GGA-PBEsol gives the (001) α-Si₂Sr surface (8.1 Å thick) a WF of 3.63 eV. LDA predicts that the (100) tetragonal As₂BaCoNi surface in I-4m2 (8.1 Å thick) (remark: doubtful) has a WF of 3.82 eV. LDA predicts that the (10-10) hexagonal Cu₂LiSn surface in P6₃/mmc (7.3 Å thick) has a WF of 5.02 eV. LDA predicts that a two-dimensional (2D) nanosheet of hexagonal NbS₂ in P6₃mc (layer count 2) has a WF of 5.56 eV. GGA-PBE gives the (11-20) rhombohedral CoNiSi₄ surface in R-3m (5.7 Å thick) a WF of 4.88 eV. GGA-PBEsol gives the (010) orthorhombic ordered MoGe₀.₅Si₁.₅ surface in Amm2 (9.1 Å thick) a WF of 4.29 eV. rev-vdW-DF2 gives the (11-20) surface of ScInAl2N4 in R-3m (4.6 Å film) a WF of 4.75 eV. PBE+D3(BJ) gives a neutral Sb-site vacancy (next to 3 Se and 3 Te) in a sheet of Sb₂Se₂Te (supercell of 35 atoms at an in-plane biaxial strain of +1.5%) (remark: doubtful) a WF of 5.22 eV. WC gives the (100) orthorhombic CGe₂Si₂Sn surface in Imm2 (5.8 Å thick) a WF of 4.74 eV. GGA-PBE gives the (110) orthorhombic B₄Cr surface in Immm (4.8 Å thick) (remark: doubtful) a WF of 5.14 eV. vdW-DF predicts that the (010) orthorhombic CN₂Ta₂W surface in Amm2 (7.3 Å thick) has a WF of 4.13 eV. revPBE predicts that the (110) surface of MgAg in Pm-3m (9.1 Å film) has a WF of 3.61 eV. rev-vdW-DF2 predicts that a two-dimensional (2D) nanosheet of rhombohedral C in R-3m (layer count 2) (remark: doubtful) has a WF of 4.44 eV. As measured, C (graphene, P63/mmc) has a work function of 4.5 eV (monolayer, UPS). RPBE gives the (100) orthorhombic Ag₂CuSn surface in Pmmn (9.4 Å thick) a WF of 4.17 eV. MS2 gives a two-dimensional (2D) nanosheet of MoTe₄Ti a WF of 5.21 eV. GGA-PBE predicts that a neutral Se-site vacancy (next to 2 Hf and 1 Ta) in a sheet of HfSe₆TaZr (supercell of 27 atoms) has a WF of 4.85 eV.